{"formula": "BaSi2", "sg": "P6/mmm", "xc": "r²SCAN", "electronic DOS in a window of about ±0.2 eV centered on the Fermi energy [states/eV per atom]": 0.583, "mean Fermi speed [10⁵ m/s]": 5.864}
{"formula": "Mn3Pt", "sg": "Pm-3m", "xc": "PBEsol+SOC", "electronic DOS in a window of about ±0.2 eV centered on the Fermi energy [states/eV per atom]": 1.228, "largest local magnetic moment (spin contribution) [μB]": 0.577, "magnitude of the largest atomic orbital magnetic moment [μB]": 0.033, "experimental value": "ordered moment 3 μB (for Mn, give or take 0.3, at 77 K, by neutron diffraction, on a powder)"}
{"formula": "dhcp Pd", "xc": "LDA", "remark": "doubtful", "electronic DOS in a window of about ±0.2 eV centered on the Fermi energy [states/eV per atom]": 2.079}
{"formula": "NaCl-type InTe", "case": "[001]–[110] shear strain: +1.5%", "xc": "HSE06", "electronic DOS in a window of about ±0.2 eV centered on the Fermi energy [states/eV per atom]": 0.458, "mean Fermi speed [10⁵ m/s]": 9.848, "E(ε) − E(0) [meV atom⁻¹]": 0.320, "shear stress τ [GPa]": 0.180}
{"formula": "CuZn2Ga", "sg": "P63/mmc", "case": "same cell size and shape as RhZn2Ga", "xc": "r2SCAN+SOC", "electronic DOS in a window of about ±0.2 eV centered on the Fermi energy [states/eV per atom]": 0.276}
{"formula": "BaMnPF", "sg": "P4/nmm", "xc": "r²SCAN", "electronic DOS in a window of about ±0.2 eV centered on the Fermi energy [states/eV per atom]": 0.319, "electron spin polarization in an energy window around EF [%]": -50.92, "largest local magnetic moment (spin contribution) [μB]": 4.306}
{"formula": "ordered Si0.5Ge0.125Sn0.375", "sg": "R3m", "case": "-2% (0001) biaxial strain", "xc": "PBEsol", "electronic DOS in a window of about ±0.2 eV centered on the Fermi energy [states/eV per atom]": 0.234, "E(ε) − E(0) [meV atom⁻¹]": 7.727, "avg. in-plane stress (+ = tension) [GPa]": -2.251}
{"formula": "Pt2Se3Te", "sg": "P3m1", "case": "-2% uniaxial strain along [1-100]", "xc": "rVV10", "electronic DOS in a window of about ±0.2 eV centered on the Fermi energy [states/eV per atom]": 0.315, "E(ε) − E(0) [meV atom⁻¹]": 2.944, "σ (uniaxial, tension positive) [GPa]": -2.037}
{"formula": "VMnAl", "sg": "I4mm", "xc": "HISS", "electronic DOS in a window of about ±0.2 eV centered on the Fermi energy [states/eV per atom]": 0.514, "mean Fermi speed [10⁵ m/s]": 4.541, "Voigt–Reuss–Hill shear modulus [GPa]": 140.8, "E_Hill [GPa]": 341.7, "C11 [GPa]": 393.1, "C12 [GPa]": 128.9}
{"formula": "HfTiCN", "sg": "R3m", "case": "same cell size and shape as VTiCN", "xc": "LDA", "electronic DOS in a window of about ±0.2 eV centered on the Fermi energy [states/eV per atom]": 0.255, "mean Fermi speed [10⁵ m/s]": 7.569}
{"formula": "Cr3Al", "sg": "Fm-3m", "case": "same cell size and shape as Co3Al", "xc": "PBEsol", "electronic DOS in a window of about ±0.2 eV centered on the Fermi energy [states/eV per atom]": 1.026, "mean Fermi speed [10⁵ m/s]": 2.836, "largest local magnetic moment (spin contribution) [μB]": 0.000}
{"formula": "CoPt2", "sg": "Immm", "xc": "optB86b-vdW", "electronic DOS in a window of about ±0.2 eV centered on the Fermi energy [states/eV per atom]": 1.026, "mean Fermi speed [10⁵ m/s]": 3.635, "electron spin polarization in an energy window around EF [%]": -38.84, "largest local magnetic moment (spin contribution) [μB]": 1.914}